Computed values

Crystal & Symmetry & Case & experiment & Method & Remark & Result \\
\hline
Ru$_{6}$NbSi$_{5}$ & Cmmm, no. 65 & - & - & r2SCAN+SOC & - & density of states within about 0.4 eV of the Fermi level 0.536 states/eV per atom \\
Cu$_{6}$Ir & C2/m, no. 12 & - & - & DFT (PBEsol) & - & density of states within about 0.2 eV of the Fermi level 0.540 states/eV per atom \\
GaPd$_{5}$Zr & P4/mmm, no. 123 & - & - & DFT (r2SCAN) & - & elastic constant C33 237.0 GPa; elastic constant C44 78.58 GPa; Poisson's ratio (Hill average) 0.318; longitudinal speed of sound in a polycrystal 5.037 km/s; transverse speed of sound in a polycrystal 2.603 km/s; elastic Debye temperature 343.6 K \\
ZnNi$_{2}$ & Immm, no. 71 & - & - & hybrid DFT (HSE06) & doubtful: a missing or small moment may come from starting with too little spin, or none & volume 11.3 Å³/atom \\
Co$_{2}$MnSi & Fm$\bar{3}$m, no. 225 & using the MnRh$_{2}$Si cell parameters & unstrained Co2MnSi (L21, Fm-3m): ordered moment = 3.6 μB (for Mn) & OFR2 & - & density of states within about 0.2 eV of the Fermi level 0.409 states/eV per atom; mean Fermi velocity 4.238 10⁵ m/s; spin polarisation near the Fermi level 81.96 %; largest spin moment on one atom 3.261 μB \\
ScMgNaI$_{6}$ & P312, no. 149 & - & - & DFT (PBEsol) & - & shear modulus (Hill average) 7.55 GPa; Young's modulus (Hill average) 19.58 GPa; elastic constant C11 33.38 GPa; elastic constant C12 14.33 GPa; elastic constant C13 9.03 GPa \\
IrMgKCl$_{6}$ & P312, no. 149 & using the RbMgIrCl$_{6}$ cell parameters & - & DFT (PBEsol) & doubtful & hole mass (harmonic mean over directions) 3.462 m_e \\
ZnLuGe & P6$_{3}$/mmc, no. 194 & - & - & optB86b-vdW & - & volume 18.8 Å³/atom \\
Pu$_{2}$O$_{2}$S (plutonium(III) oxysulfide) & P$\bar{3}$m1, no. 164 & +0.8% [0001] uniaxial strain & - & optPBE-vdW & - & net moment 2.00 μB/atom \\
B2 NiAl & Pm-3m & - & volume = 11.96 Å³/atom (diffraction) & DFT (PBEsol) & - & volume 11.7 Å³/atom \\
BiInAu$_{2}$ & Pmmm, no. 47 & - & - & DFT (PBEsol) & - & lowest optical phonon at the zone centre (negative if imaginary) 21.41 cm⁻¹ \\
YGaBr6 & Fm-3m & - & - & AM05 & - & volume 37.5 Å³/atom \\
Au$_{2}$Pd$_{6}$Re & C2/m, no. 12 & - & - & PBEsol+DMFT & - & calculated band gap 0.00 eV \\
Li$_{8}$Pd & I4/mmm, no. 139 & - & - & DFT (r2SCAN) & - & density 1.718 g/cm³; mean distance to the nearest neighbour 2.740 Å; lattice constant a 8.837 Å; lattice constant c 4.010 Å; mean distance from the Li site to its 12 nearest neighbours 2.931 Å \\
TeSbCl & P3m1 & - & - & MACE-MPA-0+D3(BJ) (machine-learned potential) & - & shear modulus (Hill average) 9.37 GPa; Young's modulus (Hill average) 24.50 GPa; elastic constant C11 47.26 GPa; elastic constant C12 18.63 GPa; elastic constant C13 11.67 GPa; elastic constant C33 24.78 GPa \\
Re$_{3}$TaTi & Fmm2, no. 42 & external pressure of 5 GPa & - & r2SCAN+rVV10 & - & density of states within about 0.2 eV of the Fermi level 0.548 states/eV per atom \\
Zn$_{7}$MgS$_{7}$Se & P3m1, no. 156 & - & - & B3PW91 & - & onset of strong absorption (10 per μm) 4.754 eV; reflectance at 589 nm 15.50 %; refractive index at 589 nm 2.299; extinction coefficient at 589 nm 0.000; refractive index at 193 nm 2.963; extinction coefficient at 193 nm 0.956 \\
V$_{2}$Sc & P6/mmm, no. 191 & - & - & WC & - & density of states within about 0.2 eV of the Fermi level 1.041 states/eV per atom; mean Fermi velocity 2.671 10⁵ m/s \\
AlGaBP$_{3}$ & Cm, no. 8 & - & - & GW (G₀W₀@r2SCAN) & - & calculated smallest direct gap 2.055 eV \\
YScGa6 & P4/mmm & - & - & DFT (r2SCAN) & - & lattice constant a 4.164 Å; lattice constant c 8.316 Å; density 6.359 g/cm³; mean distance to the nearest neighbour 2.900 Å \\
hexagonal yttrium disilicide & - & +2% [0001] uniaxial strain & unstrained YSi2 (P6/mmm): volume = 17.71 Å³/atom (diffraction) & mBEEF & - & volume 19.0 Å³/atom \\
La6Sb3PSe2 & C2/m & - & - & DFT (PBEsol) & - & elastic Debye temperature 253.4 K \\
Au$_{2}$ClF$_{3}$ & C2, no. 5 & sheared by +1.8% between the [001] and [010] axes & - & HSE06+D3(BJ) & - & calculated band gap 0.40 eV \\
AuRhCr & P4/nmm, no. 129 & - & - & DFT (r2SCAN) & not the ground state; doubtful & energy of formation 0.22 eV/atom \\
MnCr4Al & F-43m & - & - & DFT (PBEsol) & - & energy of formation 0.10 eV/atom \\
CSe$_{2}$ (carbon diselenide) & P4$_{2}$/mnm, no. 136 & external pressure of 4 GPa & - & DFT-LDA & doubtful & hole mass (harmonic mean over directions) 0.532 m_e \\
PdCo$_{2}$VN & P4/mmm, no. 123 & - & - & DFT (PBEsol) & - & volume 10.8 Å³/atom \\
Cd$_{5}$ZnO$_{6}$ & P31m, no. 157 & - & - & TASK & - & calculated smallest direct gap 1.017 eV \\
Al$_{4}$Cu$_{2}$Ir & Cmmm, no. 65 & - & - & MACE-MPA-0 (machine-learned potential) & - & energy of formation -0.47 eV/atom \\
Zr$_{2}$SrBaAs$_{4}$O$_{16}$ & C2/m, no. 12 & sheared by +3.6% between the [010] and [001] axes & - & DFT (r2SCAN) & - & mean distance to the nearest neighbour 1.800 Å; shortest distance from Sr to its first shell of neighbours 2.648 Å; longest distance from Sr to its first shell of neighbours 2.680 Å \\
Co$_{4}$FeV$_{3}$ & I4/mmm, no. 139 & - & - & MACE-MPA-0 (machine-learned potential) & - & elastic Debye temperature 400.0 K \\
Sn$_{3}$La$_{6}$O$_{2}$ & I4/mmm, no. 139 & +1.6% (001) biaxial strain & - & DFT (PBEsol) & - & volume 28.7 Å³/atom \\